DFT results

HSE06 hybrid DFT gives orthorhombic Au2Cu3In2Ni [Amm2, orthorhombic] a calculated band gap of 0.00 eV. DFT (PBEsol) gives cubic CPbY3 [Pm-3m, cubic] (+1.6% equibiaxial strain in (110), other strain components zero) a calculated band gap of 0.00 eV. r2SCAN meta-GGA predicts that B11 TiAg [P4/nmm] (+1.6% uniaxial strain along [110]) has a lattice parameter a of 2.911 Å, a unit cell dimension c of 8.118 Å, a ρ of 7.523 g/cm3, a mean NN distance of 2.835 Å, a d_min(Ti–first shell) of 2.773 Å and a longest center-to-vertex distance in the Ti coordination polyhedron of 2.946 Å. As measured, unstrained TiAg (tP4, P4/nmm) has a = 4.11 Å. HSE06 hybrid DFT predicts that triclinic AlNaSe4Zn2 [P1, triclinic] has a calculated band gap of 2.32 eV. r2SCAN meta-GGA predicts that hexagonal CaINSr [P63mc, hexagonal] has a Hill shear modulus of 31.02 GPa, a Young's modulus (Voigt–Reuss–Hill average) of 77.19 GPa, an E − E(R-3m) of -1.41 meV per atom, a ν_VRH of 0.244 and a longitudinal acoustic velocity (polycrystalline average) of 4.528 km/s. DFT (PBEsol) gives ZrMn4In [F-43m] (spins tetrahedral) a V/N of 13.5 Å^3/atom. PET-OMat-S (machine-learned potential) predicts that tetragonal Pt3RhSi4Sr2 [P-4m2, tetragonal] has a B_0 of 114 GPa. PBEsol+D3(BJ) predicts that monoclinic Cd3Cl3P [Pm, monoclinic] has a hole conductivity effective mass (directional harmonic mean) of 0.335 m0. PET-OMAD-S (machine-learned potential) gives trigonal Al3As2B3P4 [P3m1, trigonal] a Hill shear modulus of 55.01 GPa, a Young's modulus (Voigt–Reuss–Hill average) of 139.3 GPa, a C11 of 163.1 GPa, a C12 of 54.97 GPa, a C13 of 57.67 GPa and a C33 of 241.9 GPa. v2-sregTM gives trigonal PtSe2Te2Zr [P-3m1, trigonal] a calculated band gap of 0.00 eV. DFT-LDA predicts that C14 Co2Ta (uniaxially strained by +3% along [11-20]) has a calculated band gap of 0.00 eV. PET-OMat-S (machine-learned potential) gives CdO [Fm-3m] (-2% biaxial strain in the (001) plane) a V/N of 13.5 Å^3/atom. Experimentally, unstrained CdO (Fm-3m) has a volume of 12.95 Å³/atom (diffraction).